DFT results

calcium zinc phosphide CaZn<sub>2</sub>P<sub>2</sub> (P-3m1), +1.5% (0001) biaxial strain
functional: TASK
calculated band gap E<sub>g</sub>: 1.52 eV

Mg2SSe (R-3m), -2% biaxial strain in the (0001) plane
functional: MN12-SX
calculated band gap E<sub>g</sub>: 3.31 eV

francium copper silver oxide Fr<sub>2</sub>CuAgO<sub>4</sub> (Amm2)
functional: PBEsol
ΔH<sub>f</sub>: -0.83 eV/atom

AgCu2Zn4 (I4/mmm)
functional: HSE06
remark: doubtful: it includes the strain energy of another functional's geometry
ΔH<sub>f</sub>: -0.01 eV/atom

magnesium beryllium zinc telluride MgBeZn<sub>4</sub>Te<sub>6</sub> (P3m1)
functional: PBEsol
elastic stiffness constant C<sub>13</sub>: 28.48 GPa
elastic stiffness constant C<sub>33</sub>: 93.36 GPa
elastic stiffness constant C<sub>44</sub>: 18.11 GPa
Poisson's ratio (Hill): 0.303
longitudinal sound velocity v<sub>l</sub> (polycrystalline): 3.839 km/s
isotropic aggregate V<sub>S</sub>: 2.040 km/s

Sr<sub>2</sub>Sb<sub>2</sub>O<sub>2</sub>S<sub>3</sub> (C2/m), (001)-plane biaxial strain: +2.4%, cell clamped out of plane
functional: DD-RSH-CAM
calculated E<sub>g</sub> (direct): 1.822 eV
expt.: unstrained Sr2Sb2O2S3 (P21/c): band gap 2.44 eV (powder, diffuse reflectance)

Zn<sub>2</sub>SnGeO<sub>6</sub> (R3)
functional: HSE06
D<sub>calc</sub>: 6.527 g/cm3
mean distance to the closest neighbouring atom: 1.940 Å
lattice parameter a: 5.141 Å
lattice parameter c: 13.94 Å
mean Ge-site bond distance (CN = 6): 1.912 Å

barium strontium fluoride BaSrF<sub>2</sub> (R-3m), -1.5% (0001) biaxial strain
functional: HSE06
frequency of the lowest Γ-point optical mode (negative values denote imaginary frequencies): 73.79 cm^-1

LaNiBi intermetallic (F-43m)
functional: LDA
hole effective mass (harmonic mean over directions): 0.205 m0
isotropic shear modulus μ (Hill approximation): 44.83 GPa
modulus of elasticity (Hill average): 114.8 GPa
elastic stiffness constant C<sub>11</sub>: 195.7 GPa
elastic stiffness constant C<sub>12</sub>: 33.23 GPa

InCrO2 (R-3m), +1.5% biaxial strain in the (11-20) plane
functional: HLE17
remark: doubtful
spin polarisation near the Fermi level: 12.67 %

silver zinc indium selenide AgZn<sub>2</sub>InSe<sub>4</sub> (I-42m)
functional: HSE06
calculated E<sub>g</sub> (direct): 1.489 eV
hole effective mass (harmonic mean over directions): 0.279 m0

RbK2NaBr4 (P2/m)
functional: rev-vdW-DF2
ΔH<sub>f</sub>: -1.92 eV/atom

aluminum nitride AlN
functional: HSE12s
calculated band gap E<sub>g</sub>: 5.82 eV
expt.: band gap 6.28 eV (wurtzite, 300 K)

lithium magnesium tin selenide Li<sub>2</sub>MgSnSe<sub>4</sub> (P2/m)
functional: r2SCAN
D<sub>calc</sub>: 4.671 g/cm3
mean distance to the closest neighbouring atom: 2.706 Å
lattice parameter a: 6.701 Å
lattice constant b: 3.888 Å
lattice parameter c: 6.822 Å
lattice parameter β (conventional cell): 109.0 deg
expt.: Li2MgSnSe4 (orthorhombic): density 3.867 g/cm³ (calculated from X-ray cell)

scandium indium lead bromide ScInPbBr<sub>6</sub> (P312)
functional: LDA
ΔH<sub>f</sub>: -1.47 eV/atom

TaCu<sub>2</sub>Al intermetallic (P4/mmm), using the TaCo<sub>2</sub>Al cell parameters
functional: WC
remark: doubtful
density of states within about 0.2 eV of the Fermi energy: 0.474 states/eV per atom

Fe<sub>3</sub>PtNi<sub>2</sub> intermetallic (P3m1)
functional: LDA
density of states within about 0.2 eV of the Fermi energy: 1.076 states/eV per atom
spin polarisation near the Fermi level: -55.60 %
maximum site-projected spin moment: 2.652 μB

tantalum titanium molybdenum phosphide TaTiMo<sub>2</sub>P<sub>4</sub> (Amm2)
functional: PET-OMat-S (machine-learned potential)
isotropic shear modulus μ (Hill approximation): 113.7 GPa
modulus of elasticity (Hill average): 282.2 GPa
Poisson's ratio (Hill): 0.241
longitudinal sound velocity v<sub>l</sub> (polycrystalline): 6.655 km/s
isotropic aggregate V<sub>S</sub>: 3.885 km/s
θ<sub>D</sub>^el: 520.0 K

chromium sulfide CrS (P6<sub>3</sub>/mmc)
functional: r2SCAN
remark: not the ground state; doubtful
mean atomic volume: 16.7 A^3/atom
expt.: volume 14.81 Å³/atom (diffraction)

calcium silver zinc silicide CaAgZnSi<sub>2</sub> (I-4m2), -1.5% (001) biaxial strain
functional: HSE06
density of states within about 0.2 eV of the Fermi energy: 0.148 states/eV per atom
energy difference ΔE with respect to the unstrained lattice: 4.018 meV atom⁻¹
average in-plane stress (tensile positive): -2.475 GPa

indium sulfide In<sub>2</sub>S<sub>3</sub> (C2/m), +2% (001) biaxial strain
functional: LDA
energy difference ΔE with respect to the unstrained lattice: 6.042 meV atom⁻¹
average in-plane stress (tensile positive): 2.096 GPa

lanthanum manganese oxide La<sub>2</sub>MnO<sub>4</sub> (I4/mmm), under 16 GPa
functional: EV93
total magnetic moment per atom: 0.00 Bohr magnetons per atom

ZrNi<sub>4</sub>Ag intermetallic (F-43m), (001)-plane biaxial strain: +2.4%, cell clamped out of plane
functional: PET-OMAD-S (machine-learned potential)
energy difference ΔE with respect to the unstrained lattice: 17.21 meV atom⁻¹
average in-plane stress (tensile positive): 8.512 GPa

NbPt<sub>3</sub> intermetallic (P4/mmm)
functional: HSE06
mean atomic volume: 15.6 A^3/atom
expt.: NbPt3 (P21/m): volume 15.35 Å³/atom (diffraction)